Calculations on cubic CaSiO3 perovskite (Pm-3m) with DFT-HSE06 yield a lattice constant a of 3.570 Å, a ρ of 4.240 g/cm³, a mean NN distance of 1.933 Å, a shortest center-to-vertex distance in the O coordination polyhedron of 1.785 Å and a longest O–neighbour distance in the first coordination sphere of 1.785 Å. Measurements on it find a density of 4.258 g/cm³ (cubic perovskite, 298 K, zero-pressure value from equation-of-state fit, DAC X-ray diffraction).
Calculations on Li2AgAsI6 (R-3) (at 4 GPa) with DFT-HSE06 yield a lattice constant a of 6.984 Å, a c lattice constant of 19.76 Å, a ρ of 5.717 g/cm³, a mean NN distance of 2.824 Å, a shortest center-to-vertex distance in the I coordination polyhedron of 2.805 Å and a longest I–neighbour distance in the first coordination sphere of 2.936 Å.
Calculations on baddeleyite titanium dioxide with DFT-HSE06 yield a lattice constant a of 4.796 Å, a lattice constant b of 4.848 Å, a c lattice constant of 5.025 Å, a ρ of 4.611 g/cm³, a mean NN distance of 1.895 Å and a cell angle beta (conventional cell) of 100.0 degrees. Measurements on it find a density of 4.72 g/cm³ (akaogiite).
With DFT-HSE06, we obtain for LiVSe2 (R3m) a lattice constant a of 3.375 Å, a c lattice constant of 20.12 Å, a ρ of 5.415 g/cm³, a mean NN distance of 2.516 Å, a shortest center-to-vertex distance in the V coordination polyhedron of 2.481 Å and a longest V–neighbour distance in the first coordination sphere of 2.488 Å.
Calculations on SrPb5Te6 (C2/m) with DFT-HSE06 yield a lattice constant a of 8.026 Å, a lattice constant b of 13.90 Å, a c lattice constant of 8.025 Å, a ρ of 7.431 g/cm³, a mean NN distance of 3.253 Å and a cell angle beta (conventional cell) of 109.5 degrees.
Calculations on Ta8Nb2Pd (C2/m) (+0.8% uniaxial strain parallel to [010]) with DFT-r2SCAN yield a lattice constant a of 16.60 Å, a lattice constant b of 3.344 Å, a c lattice constant of 7.299 Å, a ρ of 14.78 g/cm³, a mean NN distance of 2.837 Å and a shortest center-to-vertex distance in the Nb coordination polyhedron of 2.840 Å.
Calculations on CuSbAs2 (I-42d) ((001) in-plane biaxial strain of -3%) with DFT-r2SCAN yield a lattice constant a of 5.597 Å, a c lattice constant of 12.01 Å, a ρ of 5.918 g/cm³, a mean NN distance of 2.419 Å, a shortest center-to-vertex distance in the Sb coordination polyhedron of 2.641 Å and a longest Sb–neighbour distance in the first coordination sphere of 2.641 Å.
Calculations on HfZr2Ni4Ge4 (Immm) (-0.5% uniaxial strain along [100]) with DFT-r2SCAN yield a lattice constant a of 3.893 Å, a lattice constant b of 6.489 Å, a c lattice constant of 12.93 Å, a ρ of 9.008 g/cm³, a mean NN distance of 2.492 Å and a shortest center-to-vertex distance in the Hf coordination polyhedron of 2.747 Å.
Calculations on AgNCO (Cmcm) (at 2 GPa) with r2SCAN+D3(BJ) yield a lattice constant a of 3.322 Å, a lattice constant b of 11.10 Å, a c lattice constant of 5.813 Å, a ρ of 4.643 g/cm³, a mean NN distance of 1.435 Å and a shortest center-to-vertex distance in the O coordination polyhedron of 1.241 Å. In the lab, AgNCO (Cmcm) shows a = 3.88, b = 10.752, c = 5.804 Å (crystal structure redetermination, on the paper's own axes). In the lab, AgNCO (orthorhombic, Cmcm) at ambient pressure shows a density of 4.107 g/cm³ (single crystal, X-ray density, X-ray diffraction).
With DFT-r2SCAN, we obtain for Cd2HgTe3 (I4/mmm) a lattice constant a of 4.284 Å, a c lattice constant of 18.50 Å, a ρ of 7.906 g/cm³ and a mean NN distance of 3.016 Å.
Calculations on Sr2Fe3O5 (Cmmm) (FM ordering) with DFT-r2SCAN yield a lattice constant a of 3.977 Å, a lattice constant b of 19.70 Å, a c lattice constant of 3.511 Å, a ρ of 5.106 g/cm³ and a mean NN distance of 2.100 Å.
Calculations on CsTlCl3 (Pm-3m) with DFT-r2SCAN yield a lattice constant a of 5.510 Å, a ρ of 4.403 g/cm³ and a mean NN distance of 2.983 Å.
Calculations on rhombohedral LaCuO3 (-1% uniaxial strain parallel to [0001]) with DFT-r2SCAN yield a lattice constant a of 5.511 Å, a c lattice constant of 13.04 Å, a ρ of 7.276 g/cm³, a mean NN distance of 2.052 Å, a shortest center-to-vertex distance in the La coordination polyhedron of 2.472 Å and a longest La–neighbour distance in the first coordination sphere of 2.708 Å. Experiment gives unstrained LaCuO3 (R-3c) a = 5.499, c = 13.217 Å (diffraction).
Calculations on MoRu5 (Cmmm) ((001) in-plane biaxial strain of -1%) with DFT-r2SCAN yield a lattice constant a of 3.774 Å, a lattice constant b of 11.40 Å, a c lattice constant of 3.853 Å, a ρ of 12.05 g/cm³, a mean NN distance of 2.662 Å and a shortest center-to-vertex distance in the Ru coordination polyhedron of 2.643 Å.
Calculations on PtI2Br (C2/c) (+1% biaxial strain in the (001) plane) with DFT-HSE06 yield a lattice constant a of 7.361 Å, a lattice constant b of 12.27 Å, a c lattice constant of 13.32 Å, a ρ of 6.005 g/cm³, a mean NN distance of 2.537 Å and a shortest center-to-vertex distance in the I coordination polyhedron of 2.609 Å.
With rVV10, we obtain for C4H10O (P1) (remark: doubtful) a lattice constant a of 4.988 Å, a lattice constant b of 5.442 Å and a c lattice constant of 8.727 Å. In the lab, C4H10O (P1) shows a = 5.101, b = 5.531, c = 9.032 Å (110 K, powder X-ray diffraction, on the paper's own axes).
With DFT-PBEsol, we obtain for Al5SiS4 (I4/m) a lattice constant a of 8.115 Å, a c lattice constant of 5.104 Å, a ρ of 2.877 g/cm³, a mean NN distance of 2.504 Å, a shortest center-to-vertex distance in the Al coordination polyhedron of 2.496 Å and a longest Al–neighbour distance in the first coordination sphere of 2.694 Å.
Calculations on Ti2TaC (P63/mmc) (at p = 10 GPa) with DFT-r2SCAN yield a lattice constant a of 2.951 Å, a c lattice constant of 14.39 Å, a ρ of 8.837 g/cm³, a mean NN distance of 2.297 Å, a shortest center-to-vertex distance in the Ti coordination polyhedron of 2.082 Å and a longest Ti–neighbour distance in the first coordination sphere of 2.082 Å.
Calculations on SnPt4S10 (C2/m) with r2SCAN+D3(BJ) yield a lattice constant a of 21.37 Å, a lattice constant b of 3.569 Å, a c lattice constant of 8.212 Å, a ρ of 6.816 g/cm³, a mean NN distance of 2.398 Å and a cell angle beta (conventional cell) of 108.4 degrees.
With r2SCAN+rVV10, we obtain for copper(I) azide (CuN3) (I41/amd) (at p = 2 GPa) a lattice constant a of 7.586 Å, a c lattice constant of 5.887 Å, a ρ of 4.140 g/cm³, a mean NN distance of 1.377 Å, a shortest center-to-vertex distance in the Cu coordination polyhedron of 1.949 Å and a longest Cu–neighbour distance in the first coordination sphere of 1.949 Å. As measured, CuN3 (I41/a) at ambient pressure has a density of 3.26 g/cm³.
With r2SCAN+D3(BJ), we obtain for WV2MoSe8 (Cm) (-0.8% biaxial strain in the (100) plane) a lattice constant a of 12.89 Å, a lattice constant b of 3.282 Å, a c lattice constant of 11.37 Å, a ρ of 7.082 g/cm³, a mean NN distance of 2.473 Å and a shortest center-to-vertex distance in the V coordination polyhedron of 2.416 Å.
With DFT-PBEsol, we obtain for MnCu3Zn4 (P4/mmm) a lattice constant a of 2.699 Å, a c lattice constant of 13.65 Å, a ρ of 8.469 g/cm³, a mean NN distance of 2.555 Å, a shortest center-to-vertex distance in the Zn coordination polyhedron of 2.549 Å and a longest Zn–neighbour distance in the first coordination sphere of 2.699 Å.
Calculations on molybdenum mononitride (MoN) (P63/mmc) with DFT-r2SCAN yield a lattice constant a of 2.846 Å, a c lattice constant of 11.39 Å, a ρ of 9.141 g/cm³, a mean NN distance of 2.156 Å, a shortest center-to-vertex distance in the N coordination polyhedron of 2.138 Å and a longest N–neighbour distance in the first coordination sphere of 2.211 Å. As measured, MoN (phase not stated) has a density of 9180 kg/m³.
With DFT-HSE06, we obtain for BaMg2AsBi (P3m1) (ordering with Cm symmetry, 50% of pairs unlike) a lattice constant a of 4.677 Å, a c lattice constant of 8.014 Å, a ρ of 5.138 g/cm³ and a mean NN distance of 2.895 Å.